Formula, Space group, Case, Functional, Result, expt.
natroxalate (NaCO2), -, +1% uniaxial deformation along [010], DFT-PBEsol, lattice constant a 3.437 Å; cell length b 5.316 Å; lattice constant c 10.41 Å; ρ 2.342 g cm⁻³; nearest-neighbor distance averaged over all atoms 1.535 Å; minimum first-shell coordination distance d_min of Na 2.343 Å, "NaCO2 (P21/c): a = 3.479 Å (X-ray diffraction, on the paper's own axes)"
Sr6Ru2ZnO12, C2/m, +1.5% equibiaxial strain in (001), DFT-PBE, lattice constant a 16.93 Å; cell length b 5.635 Å; lattice constant c 6.924 Å; ρ 5.423 g cm⁻³; nearest-neighbor distance averaged over all atoms 2.115 Å; minimum first-shell coordination distance d_min of Zn 2.067 Å, -
MnGe4Se2Te3, I4mm, -1% uniaxial deformation along [001], DFT-PBE, lattice constant a 4.133 Å; lattice constant c 29.14 Å; ρ 5.915 g cm⁻³; nearest-neighbor distance averaged over all atoms 2.793 Å; minimum first-shell coordination distance d_min of Ge 2.649 Å; distance from Ge to its farthest first-shell neighbor 3.162 Å, -
Fe3Co2, Fmmm, -2% biaxial strain in the (100) plane, DFT-PBEsol, lattice constant a 2.863 Å; cell length b 3.868 Å; lattice constant c 19.38 Å; ρ 8.834 g cm⁻³; nearest-neighbor distance averaged over all atoms 2.396 Å; minimum first-shell coordination distance d_min of Fe 2.400 Å, -